Computed values

Task: estimate the LDA (VWN) result for Y3Co2Ga [P4/mmm] (-0.75% biaxial strain parallel to (001)) (remark: doubtful).
Answer: net magnetic moment μ 0.12 μ_B/atom

Task: estimate the SCAN0 result for Cs2MoOCl5 [I4mm].
Answer: net magnetic moment μ 0.11 μ_B/atom

Task: estimate the DFT-LDA result for CrAl [Pm-3m] (remark: not the ground state).
Answer: net magnetic moment μ 1.26 μ_B/atom

Experiment gives unstrained Mn2CoAl (F-43m) a saturation moment per atom of 0.4875 μB (polycrystal, 5 K, SQUID).
Task: estimate the r2SCAN+rVV10 result for Mn2CoAl [F-43m] (-3% biaxial strain parallel to (110)) (remark: doubtful: the run may have ended in a false, metastable or unconverged electronic or spin state).
Answer: net magnetic moment μ 2.00 μ_B/atom

Q: What does MS-B86bl give for Ca122 [P-3m1] (remark: not the ground state)?
A: The net magnetic moment μ is 1.05 μ_B/atom.

Experiment gives MnSe2 (P-3m1) a saturation moment per atom of 1.3 μB (monolayer, film, approximate, MBE-grown on GaSe-seeded GaAs).
Q: What does DFT-LDA give for 1T-manganese diselenide (+1.5% biaxial strain parallel to (0001))?
A: The net magnetic moment μ is 0.94 μ_B/atom.

Q: What does r2SCAN meta-GGA give for V3Cu5 [Amm2] (remark: doubtful)?
A: The net magnetic moment μ is 0.42 μ_B/atom.

Experiment gives Mn2CoGa (F-43m) a saturation moment per atom of 0.5125 μB (polycrystal, 5 K, SQUID VSM magnetisation).
Q: What does WC give for Mn2CoGa [F-43m] (remark: doubtful: the run may have ended in a false, metastable or unconverged electronic or spin state)?
A: The net magnetic moment μ is 1.80 μ_B/atom.

Task: estimate the HSE06 hybrid DFT result for CoFeB2 [Amm2].
Answer: net magnetic moment μ 0.75 μ_B/atom

Task: estimate the rev-vdW-DF2+U+SOC result for vanadium ditelluride [P-6m2].
Answer: net magnetic moment μ 0.34 μ_B/atom

Q: What does r2SCAN meta-GGA give for Ti2MnB6 [R-3m]?
A: The net magnetic moment μ is 0.34 μ_B/atom.

Q: What does WC give for TiCo2In [Fm-3m] (in the unit cell of HfCo2In)?
A: The net magnetic moment μ is 0.28 μ_B/atom.